Calculated properties

Within DFT (PBEsol), the (001) face of VCr2 (I4/mmm) (17.2 Å thick film) is found to have a magnetic moment per atom of 0.3 μ_B/atom. Within DFT (PBEsol), a neutral vacancy on the Zn sublattice (next to 1 As, 1 Br and 2 I) in Zn3AsBr2I (Pm) (28 atoms per supercell) is found to have a calculated largest spacing between adjacent energy levels near the Fermi level of 1.024 eV and a calculated energy gap between occupied and unoccupied states of 1.024 eV. Ba2SrCd6N6 (P-31m) was studied in r2SCAN meta-GGA, where its ΔE_mix vs. P-3m1 SrCd2N2 and P-3m1 BaCd2N2 equals 8.503 meV/atom. Within r2SCAN meta-GGA, Pd on the W site in hP12-WB2 (dopant: Pd, 25%) is found to have a lattice parameter a of 3.000 angstrom, a lattice constant c of 14.26 angstrom, a doped-site bond distance d_avg, averaged over the 10 nearest neighbours of 2.482 angstrom and a relative change in mean atomic volume of 1.456 %. A neutral vacancy on the Pb sublattice (site 1 of 2) in Pb6Se5Te (C2/m) (36 atoms per supercell) was studied in r2SCAN meta-GGA, where its average nearest-neighbor outward relaxation at the defect site equals 0.065 angstrom and its largest displacement magnitude among host-lattice atoms equals 0.220 angstrom. The (110) surface of Zr2PdGa (P4/mmm) (8.5 Å film) was studied in r2SCAN meta-GGA, where its nearest-neighbor distance averaged over all atoms equals 2.844 angstrom, its geometric slab thickness excluding atomic radii equals 6.560 angstrom and its min. internuclear distance equals 2.814 angstrom. MgCd3Ir4Rh4Al4 (P-43m) was studied in r2SCAN meta-GGA, where its cell volume per atom equals 15 A^3/atom. Within BEEF-vdW, Ti6Al2N (P-3m1) is found to have a density of electronic states g(E) within roughly 0.4 eV on either side of the Fermi level of 1.018 states/eV per atom. Within HISS, the (100) surface of Sr2MgZnBi4 (I-4m2) (11.4 Å film) (remark: doubtful: it includes the strain energy of another functional's geometry) is found to have a specific surface energy of 0.6 J/m2. Within r2SCAN meta-GGA, Cl on the S site in Sc2InS (R-3m) (1/7 substitution) is found to have a lattice parameter a of 3.566 angstrom, a lattice constant c of 22.73 angstrom, a doped-site bond distance d_avg, averaged over the 6 nearest neighbours of 2.623 angstrom and a relative change in mean atomic volume of -0.114 %. Sc substituting for Zn in stannite Cu2ZnSiTe4 (I-42m) (1 in 5) was studied in SevenNet-l3i5 (machine-learned potential), where its ΔE_sub equals -1.1 eV. A neutral Co antisite on the Ir site (site 1 of 2) in Ti2Ir2CoCuAl2 (P-4m2) (32 atoms per supercell) was studied in r2SCAN meta-GGA, where its average nearest-neighbor outward relaxation at the defect site equals -0.048 angstrom and its largest displacement magnitude among host-lattice atoms equals 0.048 angstrom. Within DFT (PBEsol), Cl substituting for O (next to 2 Al) in Ca2MnAlO5 (Ima2) (1 in 20) (remark: doubtful: it relaxed to a cell whose proportions differ from the given one's by over 8%) is found to have a density of electronic states g(E) within roughly 0.4 eV on either side of the Fermi level of 0.067 states/eV per atom, a spin polarisation in the vicinity of the Fermi level of 11.55 %, a net spin magnetic moment per cell of 16.9 μ_B and a largest on-site spin moment of 3.450 μ_B. The (11-20) face of VTlF2 (R-3m) (4.9 Å thick film) was studied in PBEsol+DMFT, where its long-time d-shell moment in the paramagnet (maximum over sites) equals 2.964 μ_B and its highest instantaneous on-site magnetic moment of the d electrons equals 3.000 μ_B. NbMoCo4 (P-3m1) was studied in HSE06 hybrid DFT (remark: doubtful), where its largest on-site spin moment equals 2.090 μ_B. As measured, UIr2Si2 (P4/nmm) has a volume of 16.25 Å³/atom (diffraction). Within MACE-MPA-0 (machine-learned potential), UIr2Si2 (P4/nmm) (remark: not the ground state) is found to have a cell volume per atom of 17 A^3/atom. A neutral vacancy on the Mo sublattice in NbMoN2 (Pmma) (32-atom supercell, referenced to the pure elements) was studied in r2SCAN meta-GGA, where its formation energy E_f equals 1.3 eV. Experimentally, undoped Ca4Bi6O13 (Amm2) has a band gap of 2.82 eV (powder, diffuse reflectance). Ba substituting for Ca in Ca4Bi6O13 (Pm) (1 in 8) was studied in DD-PBE0, where its calculated largest spacing between adjacent energy levels near the Fermi level equals 3.591 eV and its calculated energy gap between occupied and unoccupied states equals 3.591 eV. Within DFT (PBEsol), the (10-10) surface of Mg4Au3In (R-3m) (6.8 Å film) (remark: doubtful: the cells may differ in a second way, such as a distortion that only some of them made, so their differences needn't come from the stated change) is found to have a vacuum work function of 3.9 eV. Within HSE06+D3(BJ), Mo2S3Te (P2/m) is found to have a calculated largest spacing between adjacent energy levels near the Fermi level of 0.982 eV and a calculated energy gap between occupied and unoccupied states of 0.982 eV. A neutral vacancy on the Br sublattice (4-fold site) in KBr3 (R-3m) (32 atoms per supercell) was studied in DFT (PBEsol), where its net spin magnetic moment per cell equals 1 μ_B and its largest on-site spin moment equals 0.408 μ_B. Within r2SCAN+SOC, In on the Ta site in TaPd2 (Immm) (1/9 substitution) is found to have a density of electronic states g(E) within roughly 0.4 eV on either side of the Fermi level of 0.543 states/eV per atom. Within DFT (PBEsol), a neutral Li antisite on the Mn site in LiMnO2 (Fddd) (32-atom supercell, referenced to the pure elements) is found to have a formation energy E_f of -1.0 eV. The (010) face of Y3GeTe2 (C2/m) (19.0 Å thick film) was studied in DFT (PBEsol), where its density of electronic states g(E) within roughly 0.2 eV on either side of the Fermi level equals 0.391 states/eV per atom.